DFT results

| formula | symmetry | case | theory | remark | result | experimental value |
|---|---|---|---|---|---|---|
| CdS2Zn | R3m | (11-20) facet, thickness t = 5.9 Å | HSE06@PBE | - | ionization potential 6.7 eV | - |
| Si2Th3 | P4/mbm | (1 0 1) facet, thickness t = 3.6 Å | DFT (r2SCAN) | - | density of states within about 0.2 eV of the Fermi level 1.221 states/eV per atom | - |
| β-N4Si3 | - | C-for-N substitution (site 2 of 2), 1/24 substitution | HSE06@PBE | - | theoretical widest gap near the Fermi level 2.748 eV; theoretical gap between filled and empty levels 2.325 eV; net spin moment of the cell 1 μB; largest spin moment on one atom 0.226 μB | undoped N4Si3 (amorphous): band gap = 5.0 eV (approximate value) |
| As4Ga2In3P | Cm | neutral interstitial In, vs. pure elements, 30 atoms/cell | PBE+D3 | doubtful: it includes the strain energy of another functional's geometry | formation energy 3.0 eV | - |
| Hf3N4Zr | Pm-3m | C-for-N substitution (next to 4 Hf and 2 Zr), 1/16 substitution | AM05 | - | density of states within about 0.4 eV of the Fermi level 0.289 states/eV per atom | - |
| Al5GaP6 | P3m1 | neutral Al vacancy (site 3 of 5), vs. pure elements, 36 atoms/cell | PBE+D3 | doubtful: it includes the strain energy of another functional's geometry | formation energy 5.1 eV | - |
| AlAs4Ga2In | P3m1 | neutral As vacancy (next to 1 Al and 3 Ga), vs. pure elements, 32 atoms/cell | DFT (PBE) | doubtful: it includes the strain energy of another functional's geometry | formation energy 2.8 eV | - |
| MoPt2Si3 | Pmc21 | Au-for-Pt substitution (5-fold site), 1/8 substitution | PET-MAD-S 1.6 (machine-learned potential) | - | substitution energy 1.6 eV | - |
| Au2Tl3Ga | Fmm2 | - | PBE+D3(BJ) | - | density of states within about 0.4 eV of the Fermi level 0.416 states/eV per atom | - |
| InAl3 | - | (0001) film, about 8 Å thick | DFT (PBE) | - | lattice constant a 5.926 Å; mean distance to the nearest neighbour 2.905 Å; height between the outermost atoms 5.508 Å | - |
| C3Ta2Zr | P-3m1 | neutral C vacancy (next to 3 Ta and 3 Zr), 24 atoms per supercell | DFT (r2SCAN) | - | density of states within about 0.4 eV of the Fermi level 0.291 states/eV per atom | - |
| Al2Cu | P-3m1 | Co-for-Cu substitution, 1/9 substitution | DFT (r2SCAN) | - | substitution energy -0.2 eV | - |
| β-BiKS2 | - | neutral Bi vacancy, vs. pure elements, 28 atoms/cell | DFT-LDA | doubtful: it includes the strain energy of another functional's geometry | formation energy 5.0 eV | - |
| Hf3S5Se3Ti | P3m1 | Bi-for-Ti substitution, 1/4 substitution | PET-OMat-S+D3(BJ) (machine-learned potential) | - | substitution energy 3.4 eV | - |
| AgCu | P4/nmm | - | DFT-LDA | - | density of states within about 0.4 eV of the Fermi level 0.273 states/eV per atom | - |
| Cr3Si-type AlNb3 | - | - | DFT (r2SCAN) | - | formation energy -0.2 eV/atom | formation enthalpy = -77 kJ/mol (powder, 298 K, Knudsen effusion vapour pressure) |
| Ge2NiPt | P21/m | - | DFT-LDA | - | formation energy -0.4 eV/atom | - |
| HfN2Zr | P4/nmm | - | DFT (PBE) | - | density of states within about 0.4 eV of the Fermi level 0.305 states/eV per atom | - |
| 2H-S2W | - | - | r2SCAN+rVV10 | - | theoretical smallest direct gap 1.890 eV | smallest direct gap = 1.97 eV (spectroscopic ellipsometry) |
| AlP | - | (110) film, about 10 Å thick, with As for the outermost P | DFT (PBEsol) | - | theoretical band gap 0.7 eV | - |
| GaAlNAs | P3m1 | (11-20) surface, 7.2 Å film | DFT (PBEsol) | - | electron affinity 4.6 eV | - |
| Cu2O | Pn-3m | (111) surface, 4.9 Å film | DFT (PBEsol) | - | electron affinity 4.4 eV | Cu2O (cuprite, Pn-3m): electron affinity = 3.2 eV |
| MoTe4W | P-6m2 | - | r2SCAN+rVV10 | - | theoretical widest gap near the Fermi level 0.836 eV; theoretical gap between filled and empty levels 0.836 eV | - |
| NbO4Y | P21 | (1 0 0) facet, thickness t = 5.2 Å | DFT (PBEsol) | - | ionization potential 6.9 eV | - |
| AsFeRe | P-62m | Ni-for-Fe substitution, x_Ni = 16.7% | DFT (PBE) | doubtful | lattice constant a 5.912 Å; lattice constant c 3.939 Å; mean distance from the doped site to its 12 nearest neighbours 2.660 Å; change in volume per atom 0.434 % | - |
| Cu2NiSn | Cmcm | (0 0 1) facet, thickness t = 6.5 Å | DFT (r2SCAN) | - | theoretical band gap 0.0 eV | - |
| Mg3S2Se | P3m1 | As-for-S substitution (site 2 of 2), 1/8 substitution | DFT-LDA | doubtful | net spin moment of the cell 0.998 μB | - |
| LuSc2N3 | Immm | (010) surface, 4.6 Å film | LAK | - | electron affinity 2.3 eV | - |
| FeNiS4 | P2/m | (1 1 0) facet, thickness t = 5.4 Å | DFT-LDA | doubtful | work function 5.1 eV | - |
| Al8BaSr | C2/m | Zn-for-Al substitution (site 3 of 3), 1/24 substitution | SevenNet-l3i5 (machine-learned potential) | doubtful | substitution energy -0.2 eV | - |
| PbSnTe2 | - | (110) film, ~10 Å thick ({100} of the parent cubic lattice), outermost Sn replaced by Ge | DFT (PBEsol) | - | electron affinity 4.2 eV | - |
| HfSnS4 | Imma | - | DFT (r2SCAN) | - | hole mass (harmonic mean over directions) 0.739 m_e | - |